First-principles data

crystal  symmetry  functional  result  lab value
3R-MoTe2  R3m  rVV10  formation energy -0.18 eV per atom  MoTe2 (P21/m): formation enthalpy -84 kJ/mol (powder, 298.15 K, quoted from O'Hare and Hope)
SrSnSe2  Cm  GLLB-SC  hole mass (harmonic mean over directions) 0.156 m_e  -
Cd3BiI3  Pm  PET-OMat-S (machine-learned potential)  formation energy -0.46 eV per atom  -
ordered Cs0.5Rb0.5NaSe  P4mm, no. 99  DSH  computed smallest direct gap 3.963 eV  -